Computed values

rhombohedral CdPbSeTe in #160, (0001) plane strained biaxially by -1% / GGA-PBE / elastic strain energy 1.349 meV per atom / average in-plane normal stress (+ tensile, − compressive) -0.702 GPa
orthorhombic ordered AlAs0.75Sb0.25 in #25 / GGA-PBEsol / incompressibility 67 GPa
rhombohedral SnHfZnMgO6 in #146, uniaxial strain ε = +1.2% along [0001] / SCAN / mean atomic volume 11 Å³/atom
In in I4/mmm, at 4 GPa / GGA-PBE / computed energy gap 0.0 eV [measured: In (I4/mmm) at ambient pressure: band gap = 0 eV (a metal, no gap)]
W3VS8 in Imm2 / GFN1-xTB (tight binding) / mean atomic volume 17 Å³/atom
trigonal ordered Ga0.75Al0.25P in #156 / MACE-MPA-0 (machine-learned potential) / mean atomic volume 21 Å³/atom
monoclinic hafnium oxide HfO2 in #12 / r²SCAN / CBM effective mass 2.42 mₑ
rutile GeO2 / GGA-PBEsol / ρ_calc 6.136 g/cm³ / mean nearest-neighbour distance 1.885 Å / cell length a 4.430 Å / c-axis length 2.886 Å / minimum distance from Ge to any other atom 1.885 Å [measured: density = 6.2777 g/cm³ (rutile, 298 K, X-ray density), a = 4.396 Å (298 K, X-ray powder diffraction)]
β-Ta in #136, (001) plane strained biaxially by +0.5% / EAM (force field) / elastic strain energy 0.958 meV per atom / average in-plane normal stress (+ tensile, − compressive) 1.660 GPa
lonsdaleite (C) in P63/mmc / GGA-PBE / mean atomic volume 6 Å³/atom [measured: volume = 5.66 Å³/atom (diffraction)]
cubic lead oxide PbO in #225 / DFT-LDA (remark: doubtful: it includes the strain energy of another functional's geometry) / formation energy -1.1 eV/atom [measured: PbO (β (yellow)): formation enthalpy = -51.94 kcal/mol, or -1.126 eV/atom (298 K)]
monoclinic copper tin molybdenum sulfide Cu6SnMoS8 in #6, (001) plane strained biaxially by +1% / GGA-PBEsol (remark: doubtful: the gap is so narrow that the bands may be crossed or inverted) / computed lowest direct band-gap energy E_dir 0.511 eV
CdAlS2F in P4/mmm / DFT-LDA / mean atomic volume 16 Å³/atom
layered perovskite MnRb2F4 / DFT-LDA / mean atomic volume 16 Å³/atom
SnCSi2O8 in Cmmm / MACE-MPA-0 (machine-learned potential) / formation energy -1.5 eV/atom
hexagonal niobium nitride NbN in #186 / HSE03 / computed energy gap 0.0 eV [measured: NbN (δ, cubic, Fm-3m): band gap = 0 eV (a metal, no gap)]
tetragonal dysprosium cobalt nickel silicide DyCo8NiSi2 in #141 / GGA-PBE / mean atomic volume 12 Å³/atom
A15 V3As in #223, (110) plane strained biaxially by +1.5% / DFT-LDA / lowest q = 0 optical phonon frequency ν_opt (minus sign if imaginary) 150.8 cm⁻¹
tetragonal VOCl3 in #136, P = 1.5 GPa / PET-MAD-S 1.6+D3(BJ) (machine-learned potential) / mean atomic volume 19 Å³/atom
tetragonal strontium titanium vanadium oxide Sr2TiVO6 in #123 / SCAN (remark: doubtful: it includes the strain energy of another functional's geometry) / formation energy -3.3 eV/atom
cinnabar-type CdTe / MACE-MPA-0+D3(BJ) (machine-learned potential) / incompressibility 48 GPa [measured: CdTe (F-43m): bulk modulus = 42.4 GPa]
WSeS, sheet / HSEsol (remark: doubtful) / IP 5.5 eV
monoclinic Ti4CN3 in #12, (001) plane strained biaxially by +1.5% / GGA-PBEsol / mean atomic volume 10 Å³/atom
In4Sb3Bi in Cm / PET-OMat-S (machine-learned potential) / mean atomic volume 37 Å³/atom
wurtzite ZnO in P63mc, +1% uniaxial strain along [1-100] / DFT-LDA / avg. transverse strain εT -0.376 %
Sn2GeSiO8 in Pmmm, +0.8% uniaxial strain along [100] / GGA-PBE / computed lowest direct band-gap energy E_dir 0.873 eV
rhombohedral intermetallic TiMo in #166 / r²SCAN (remark: doubtful: it includes the strain energy of another functional's geometry) / formation energy 0.2 eV/atom
In4P3As in Amm2, +4.5% shear strain between [100] and [001] / PBE+D3(BJ) (remark: doubtful: the gap is so narrow that the bands may be crossed or inverted) / computed energy gap 0.1 eV
hexagonal intermetallic ThGa2 in #191, (0001) plane strained biaxially by -0.75% / DFT-LDA / density of states N(E) averaged over approximately EF ± 0.2 eV 0.242 states/eV per atom / average band velocity magnitude at EF 4.894 10⁵ m/s / elastic strain energy 1.514 meV per atom / average in-plane normal stress (+ tensile, − compressive) -1.512 GPa
CdLiBi in P4/nmm, on the lattice of MgLiBi / HSE / computed energy gap 0.0 eV
rhombohedral Zr3Si3N8 in #146 / DFT-LDA / ρ_calc 4.869 g/cm³ / mean nearest-neighbour distance 1.802 Å / cell length a 9.127 Å / c-axis length 6.664 Å / avg. NN distance at the Zr site (4 neighbors) 2.095 Å
PdTe2 in P-3m1 / PBE+D3(BJ) / density of states N(E) averaged over approximately EF ± 0.2 eV 0.482 states/eV per atom / average band velocity magnitude at EF 6.790 10⁵ m/s / Drude ħω_p (rms average over x, y and z) 5.992 eV / intraband plasma energy for polarisation parallel to the basal plane 6.153 eV / Drude plasma energy ħω_p along the c axis 5.656 eV / (ρλ)_avg over directions 11.96 10⁻¹⁶ Ω m² [measured: plasma energy = 4.5 eV (roughly, in the basal plane, at a low temperature, from the optical conductivity's spectral weight, on a single crystal), plasma energy = 4.5 eV (in the basal plane, 10 K, infrared reflectivity)]